Simulation summary

- ordered In0.5Al0.5Sn in P4/mmm, tetragonal: r²SCAN calculated bandgap energy 0.0 eV
- ordered Ga0.5Al0.5N in R-3m, rhombohedral, under uniaxial strain of +1.5% in the [0001] direction: PBEsol calculated bandgap energy 1.8 eV
- cubic inverse perovskite Ca3GeO, under uniaxial strain of +1.5% in the [001] direction: r²SCAN calculated bandgap energy 0.2 eV [observed: Ca3GeO (Imma): optical gap 0.8 eV (from a Tauc plot for a direct gap, at room temperature, by diffuse reflectance, on a pressed powder)]
- ScTi2B6 in P6/mmm: r²SCAN calculated bandgap energy 0.0 eV
- Cu2C in Fm-3m, cubic: PBEsol calculated bandgap energy 0.0 eV
- Cs2SrCdCl6 in Fm-3m, -1.6% biaxial strain in the (110) plane: WC calculated bandgap energy 4.1 eV
- GaAl2B2Sb5 in R3m, rhombohedral, -1.5% strain along the [0001] axis, no transverse cell relaxation: r2SCAN0 calculated bandgap energy 1.0 eV
- VWMoSi6 in Fmm2: PBEsol+DMFT calculated bandgap energy 0.0 eV
- TiIrAgAl6 in P4mm, tetragonal: HSE06 calculated bandgap energy 0.0 eV
- Sc2IrAg in Immm, orthorhombic: r²SCAN calculated bandgap energy 0.0 eV
- In3Ga4P4As3 in R3m, rhombohedral, fixed In3Al4P4As3 cell: HSE06 calculated bandgap energy 0.8 eV
- Ag2AuTlTiS4 in P-42m, tetragonal: TPSS calculated bandgap energy 1.3 eV
- Ba2SrP2O6 in C2/m: HSE06 calculated bandgap energy 0.8 eV
- palmierite-type Ba3V2O8: HSE06 calculated bandgap energy 5.4 eV [observed: band gap 3.8 eV (powder, diffuse reflectance)]
- Ir3Al5 in P2/m, monoclinic, fixed Ag3Al5 cell: r2SCAN+SOC calculated bandgap energy 0.0 eV
- FePdAl2 in P4/mmm, tetragonal: LDA calculated bandgap energy 0.0 eV
- fluorite-type PtAl2, under uniaxial strain of -1.2% in the [111] direction: HSE06 calculated bandgap energy 0.0 eV [observed: unstrained PtAl2 (Fm-3m): band gap 0 eV (a metal, no gap)]
- B1 YN, under uniaxial strain of +3% in the [001] direction: HSE06 calculated bandgap energy 1.1 eV [observed: unstrained YN (Fm-3m): band gap 1.5 eV]
- AgCuSc2Se4 in I-4, tetragonal, P = 4 GPa: PBE0-1/3 calculated bandgap energy 3.5 eV
- spinel MgV2O4 in Fd-3m, +2% biaxial strain in the (001) plane: optB88-vdW (remark: not the ground state) calculated bandgap energy 0.0 eV
- ordered GaAs0.8Sb0.2 in I-4m2, tetragonal, fixed Al5As4Sb cell: PBEsol (remark: doubtful: the gap is so narrow that the bands may be crossed or inverted) calculated bandgap energy 0.0 eV
- TaNi2Al in Fm-3m, cubic, under biaxial strain of +1% in the (001) plane, other dimensions fixed: HSE06 calculated bandgap energy 0.0 eV [observed: unstrained TaNi2Al (Heusler, Fm-3m): band gap 0 eV (a metal, no gap)]
- CuGaCl4 in I-4, tetragonal: HSEsol calculated bandgap energy 4.0 eV
- MoIn2SbO8 in Cmmm, orthorhombic: M06-SX (remark: not the ground state) calculated bandgap energy 2.6 eV